Task: estimate the r2SCAN+rVV10 result for V3Ga2N (space group P4132).
Answer: volume per atom 12 A^3/atom

Q: What does PBEsol give for Zr3Te (space group I-4, No. 82)?
A: The volume per atom is 22 A^3/atom.

Task: estimate the r²SCAN result for Lu4MnS7 (space group Cm, No. 8).
Answer: volume per atom 21 A^3/atom

Q: What does r²SCAN give for GdNi12B6 (space group R-3m, No. 166)?
A: The volume per atom is 10 A^3/atom.

Q: What does r²SCAN give for SrAl2Si2 (space group P-3m1, No. 164)?
A: The volume per atom is 23 A^3/atom.

Q: What does r²SCAN give for cubic calcium zirconium oxide (no spin)?
A: The volume per atom is 14 A^3/atom.
In experiments on CaZrO3 (Pm-3m), the volume is 12.99 Å³/atom (diffraction).

Q: What does PBEsol give for Hf6GaSb2 (space group P-62m, No. 189)?
A: The volume per atom is 21 A^3/atom.

Q: What does r2SCANh give for Ag16Cu8AsP7S32 (space group I-4, No. 82)?
A: The volume per atom is 20 A^3/atom.

Q: What does r²SCAN give for inverse spinel MgGa2O4 (space group Imma)?
A: The volume per atom is 10 A^3/atom.

Task: estimate the r²SCAN result for Zr3AsO (space group Cmcm, No. 63).
Answer: volume per atom 17 A^3/atom

Q: What does PBEsol give for MgZr2N (space group R-3m, No. 166)?
A: The volume per atom is 18 A^3/atom.

Task: estimate the r²SCAN result for Mn2Pd3 (space group I4/mmm, No. 139).
Answer: volume per atom 15 A^3/atom

Task: estimate the HSEsol result for Mg8Ga16OTe15Se16 (space group P1).
Answer: volume per atom 27 A^3/atom

Q: What does HSE06 give for La2ZrO5 (space group C2/c, No. 15)?
A: The volume per atom is 15 A^3/atom.

Task: estimate the r2SCAN+rVV10 result for LaNdTe3 (space group Pnma).
Answer: volume per atom 33 A^3/atom

Q: What does r2SCAN+rVV10 give for Na2Sn2Se3 (space group C2/c, No. 15)?
A: The volume per atom is 28 A^3/atom.